* Fe₂P₂O₇ (iron(II) diphosphate) (C2/m), +1% uniaxial strain along [010]: PBEsol (remark: doubtful: the gap is so narrow that the bands may be inverted) hole effective mass (harmonic mean over directions) 5.194 m0
* CoP2O6 (P-31m), on the lattice of CoAs2O6: optPBE-vdW bulk modulus B0 84 GPa
* Al1 Co3 Cu1 Ti1 (Amm2): MACE-MPA-0 (machine-learned potential) (remark: without LO-TO splitting) highest Γ-point phonon frequency 340 cm⁻¹
* Ag3 As1 Se4 (P-43m): r2SCAN vL (polycrystal) 3.394 km/s, transverse wave speed cT in a polycrystalline solid 1.358 km/s, θD from the mean sound velocity 154.3 K
* Cl6 Cr1 Cu1 Rb2 (P-3m1), spins up-up-down: PBEsol mean nearest-neighbor separation 2.580 Å
* Ba₂SnO₄ (dibarium stannate) (Fddd): SG4 bulk modulus B0 65 GPa
* Co1 Fe2 Ni1 (I4/mmm): PBEsol magnetization M 1.76 μ_B/atom
* ordered Mn₂Ga₀.₅In₀.₅ (Cmmm): SevenNet-l3i5 (machine-learned potential) (remark: doubtful: it relaxed to a cell whose proportions differ from the given one's by over 8%) shear modulus (VRH average) 44.87 GPa, VRH-averaged elastic modulus E 121.2 GPa, Poisson's ratio νH in the Hill approximation 0.351, vL (polycrystal) 4.870 km/s, transverse wave speed cT in a polycrystalline solid 2.332 km/s, θD from the mean sound velocity 327.4 K
* CaCuO2 (Cmmm), -1.5% biaxial strain in the (010) plane: OFR2 calculated band-gap energy 0.00 eV [measured: unstrained CaCuO2 (P4/mmm): band gap = 1.5 eV]
* Ge3 Pb1 Te4 (R-3m): PBEsol electron effective mass m* 0.07 m0
* Cu2CoI4 (Fmm2): HSE06 lowest photon energy hν with α ≥ 10 μm⁻¹ 2.693 eV, reflectance at 589 nm 17.84 %, refractive index at 589 nm 2.463, imaginary part of the refractive index at 589 nm 0.000, refractive index at 193 nm 2.526, imaginary part of the refractive index at 193 nm 0.767
* ordered Rb₀.₅K₀.₅CuC₂ (P-4m2), at 6 GPa: MGGAC calculated band-gap energy 1.35 eV
* Pt9 Ru1 W2 (P4/mmm): PBEsol mean atomic volume 14.9 Å³/atom
* F6 Sr1 V1 (Fm-3m): PET-OMat-S (machine-learned potential) mean atomic volume 20.1 Å³/atom
* C1 Hf1 Nb1 Si1 (R3m): SCAN calculated band-gap energy 0.00 eV
* CaMn2C2 (Fddd), no spin: PBEsol DOS within ~0.2 eV of EF 1.103 states/eV per atom, total energy relative to the ferromagnetically initialized calculation 37.04 meV per Mn atom
* ordered Mg₀.₅Zn₀.₅S₀.₂₅Se₀.₅Te₀.₂₅ (Amm2): HSE06 calculated band-gap energy 1.94 eV
* Si2 Sn1 (I4/mmm): PBEsol enthalpy of formation 0.30 eV atom⁻¹
* Co2 Sn1 Ti1 (P4/mmm), -0.5% biaxial strain in the (001) plane: MACE-MPA-0 (machine-learned potential) mean atomic volume 14.1 Å³/atom [measured: unstrained Co2 Sn1 Ti1 (Fm-3m): volume = 14.02 Å³/atom (diffraction)]
* ZnNi2Br6 (P-31m): rVV10 mean atomic volume 24.5 Å³/atom
* Heusler MnCo₂Si, -2% biaxial strain in the (111) plane: PBEsol cell parameter a 5.511 Å, density 7.978 g/cm^3, mean nearest-neighbor separation 2.367 Å, d_min(Mn–first shell) 2.372 Å, d_max from Mn to its first coordination shell 2.430 Å, out-of-plane strain ε⊥ for the (111) orientation 1.341 % [measured: unstrained MnCo2Si (Fm-3m): a = 5.62 Å (diffraction)]
* Ge3 Pb1 S2 Te2 (R-3m): r2SCAN enthalpy of formation -0.18 eV atom⁻¹
* Au1 Ca1 Ga6 (P4/mmm): rVV10 calculated band-gap energy 0.00 eV
* ordered Al₀.₅In₁.₅Ge₂O₇ (R-3m): PBEsol hole effective mass (harmonic mean over directions) 2.091 m0